Calculated properties

## Sn2SSe3 (space group C2/m, #12), C2/m chemical order, 46% hetero-pairs
HSE06+D3(BJ) results
calculated E_gap: 2.40 eV

## CS2 (space group P42/mnm), +2.25% biaxial strain in the (001) plane
mBEEF results
calculated E_gap: 3.60 eV

## PbNi2Cl6 (space group P-31m)
DFT-HSE06 results
calculated E_gap: 3.34 eV

## Al2Mn3PdZr2 (space group P3m1, #156), (10-10) in-plane biaxial strain of +0.8%
DFT-r2SCAN results
calculated E_gap: 0.00 eV

## X2-Y2SiO5 (space group C2/c), +1% biaxial strain in the (001) plane
DFT-r2SCAN results
calculated E_gap: 5.37 eV
experimental value: unstrained Y2SiO5 (C2/c): optical gap = 6.69 eV (8 K)

## NaHSe (space group P4/nmm, #129), at the lattice parameters of NaHS
r2SCAN+D4 results
calculated E_gap: 2.88 eV

## SiC (space group P3m1), +1% uniaxial strain along [1-100]
PBEsol+D3(BJ) results
calculated E_gap: 1.55 eV
experimental value: unstrained SiC (phase not stated): band gap = 3.26 eV

## GaAuBrI3 (space group P1, #1)
optB88-vdW results
calculated E_gap: 1.80 eV

## WNb2Ge2 (space group P4/mbm, #127)
HSEsol results
calculated E_gap: 0.00 eV

## Li6UO6 (space group R-3m), +1% uniaxial strain along [1-100]
DD-RSH-CAM results
calculated E_gap: 6.57 eV

## Mo2W2Se3Te5 (space group Cm, #8), at 8 GPa
DFT-HSE06 results
calculated E_gap: 0.81 eV

## BiGa2O5 (space group C2/c, #15)
DFT-HSE06 results
calculated E_gap: 0.00 eV

## Pd2Ir (space group I4/mmm, #139)
DFT-HSE06 results
calculated E_gap: 0.00 eV

## AlGa2B3N6 (space group P-62m, #189)
HSE06+D3 results
calculated E_gap: 3.33 eV

## Sc4Ag2TlAl (space group R-3m)
DFT-HSE06 results
calculated E_gap: 0.00 eV

## rhombohedral CuLaO3, [11-20] axis strained uniaxially by -1%
LAK results
calculated E_gap: 0.00 eV